Calculated properties

Compound & Symmetry & expt. & Theory & Remark & Result \\
\hline
Ba$_3$O$_2$Se & P-3m1 & - & SevenNet-0 (machine-learned potential) & - & elastic constant C44 30.00 GPa; Poisson's ratio (Hill average) 0.316; longitudinal speed of sound in a polycrystal 3.941 km/s; transverse speed of sound in a polycrystal 2.043 km/s; elastic Debye temperature 228.6 K \\
AgCuPdGe & F-43m & - & DFT (PBEsol) & - & elastic constant C44 56.53 GPa; Poisson's ratio (Hill average) 0.432 \\
Zn2HfGeO6 & R3 & - & SevenNet-l3i5+D3(BJ) (machine-learned potential) & - & elastic constant C44 84.63 GPa; Poisson's ratio (Hill average) 0.313; longitudinal speed of sound in a polycrystal 6.469 km/s; transverse speed of sound in a polycrystal 3.376 km/s; elastic Debye temperature 510.7 K \\
Ta$_2$VTi$_2$C$_5$ & R-3m & - & PET-OMAD-S (machine-learned potential) & - & elastic constant C44 199.2 GPa; Poisson's ratio (Hill average) 0.240; longitudinal speed of sound in a polycrystal 7.326 km/s; transverse speed of sound in a polycrystal 4.286 km/s; elastic Debye temperature 655.1 K \\
CoHfB$_2$ & I-4m2 & - & SevenNet-l3i5 (machine-learned potential) & doubtful: it relaxed to a cell whose proportions differ from the given one's by over 8% & elastic constant C44 74.01 GPa \\
Pd$_4$CaBaP$_4$ & I4/mmm & - & PET-OMAD-S (machine-learned potential) & - & elastic constant C44 36.23 GPa; Poisson's ratio (Hill average) 0.315; longitudinal speed of sound in a polycrystal 4.940 km/s; transverse speed of sound in a polycrystal 2.566 km/s; elastic Debye temperature 328.8 K \\
HfSi$_3$C$_4$ & P-4m2 & - & GFN1-xTB (tight binding) & doubtful: the cell is unstable against strain in DFT & elastic constant C44 27.25 GPa; Poisson's ratio (Hill average) 0.354; longitudinal speed of sound in a polycrystal 6.792 km/s; transverse speed of sound in a polycrystal 3.226 km/s; elastic Debye temperature 465.6 K \\
BSb & P-6m2 & - & DFT-LDA & - & elastic constant C44 6.14 GPa \\
TiZnCSe & R3m & - & SevenNet-l3i5 (machine-learned potential) & - & elastic constant C44 14.90 GPa \\
Sc$_2$O$_3$ & R-3c & - & rigid-ion Morse (force field) & - & elastic constant C44 111.8 GPa \\
Hg4SSeTe2 & P3m1 & - & DFT (PBE) & - & elastic constant C44 10.91 GPa; Poisson's ratio (Hill average) 0.355; longitudinal speed of sound in a polycrystal 2.715 km/s; transverse speed of sound in a polycrystal 1.287 km/s; elastic Debye temperature 134.6 K \\
Pd & Fm-3m & C44 = 71.37 GPa (single crystal, 293 K, ultrasonic), Poisson's ratio = 0.394 (fcc), longitudinal speed of sound = 4.68 km/s, transverse speed of sound = 1900 m/s (fcc), Debye temperature = 275 K (from elastic constants, elastic constants extrapolated to 0 K) & DFT (PBEsol) & - & elastic constant C44 77.61 GPa; Poisson's ratio (Hill average) 0.382; longitudinal speed of sound in a polycrystal 4.782 km/s; transverse speed of sound in a polycrystal 2.091 km/s; elastic Debye temperature 287.8 K \\
LaIn2BO6 & R32 & - & MACE-MPA-0 (machine-learned potential) & - & elastic constant C44 15.96 GPa; Poisson's ratio (Hill average) 0.413; longitudinal speed of sound in a polycrystal 4.492 km/s; transverse speed of sound in a polycrystal 1.727 km/s; elastic Debye temperature 247.1 K \\
ZnPb$_3$SSe$_3$ & R3m & - & rev-vdW-DF2 & - & elastic constant C44 -3.96 GPa \\
Ga$_2$InSbAs$_2$ & P3m1 & - & DFT (PBE) & - & elastic constant C44 26.07 GPa; Poisson's ratio (Hill average) 0.257; Vickers hardness (empirical estimate) 4.368 GPa; longitudinal speed of sound in a polycrystal 4.106 km/s; transverse speed of sound in a polycrystal 2.349 km/s; elastic Debye temperature 256.6 K \\
Al$_2$YLuO$_6$ & P-3m1 & - & SevenNet-0 (machine-learned potential) & - & elastic constant C44 123.3 GPa \\
Cu2GaScO4 & P-3m1 & - & MACE-MPA-0 (machine-learned potential) & - & elastic constant C44 25.56 GPa \\
In & I4/mmm & C44 = 6.52 GPa (tetragonal, single crystal) & r2SCAN meta-GGA & - & elastic constant C44 9.80 GPa \\
BiF$_3$ & Pm-3m & - & DFT (PBEsol) & - & elastic constant C44 6.37 GPa; Poisson's ratio (Hill average) 0.346 \\
NbSi3C4 & P3m1 & - & PET-MAD-S 1.6 (machine-learned potential) & - & elastic constant C44 84.97 GPa; Poisson's ratio (Hill average) 0.244; longitudinal speed of sound in a polycrystal 9.559 km/s; transverse speed of sound in a polycrystal 5.562 km/s; elastic Debye temperature 818.8 K \\
Bi$_2$ZnCdK$_2$ & P-6m2 & - & WC & doubtful & elastic constant C44 10.11 GPa; Poisson's ratio (Hill average) 0.236; longitudinal speed of sound in a polycrystal 2.757 km/s; transverse speed of sound in a polycrystal 1.620 km/s; elastic Debye temperature 164.6 K \\
GaNiLiCl$_6$ & P-31c & - & MACE-MPA-0 (machine-learned potential) & not the ground state & elastic constant C44 21.79 GPa; Poisson's ratio (Hill average) 0.297; longitudinal speed of sound in a polycrystal 4.654 km/s; transverse speed of sound in a polycrystal 2.499 km/s; elastic Debye temperature 307.2 K \\
InCaGe & P-62m & - & PET-OMAD-S (machine-learned potential) & - & elastic constant C44 20.43 GPa; Poisson's ratio (Hill average) 0.333; longitudinal speed of sound in a polycrystal 3.723 km/s; transverse speed of sound in a polycrystal 1.863 km/s; elastic Debye temperature 215.9 K \\
Al$_3$In$_3$P$_5$As & P3m1 & - & MACE-MPA-0 (machine-learned potential) & - & elastic constant C44 30.39 GPa \\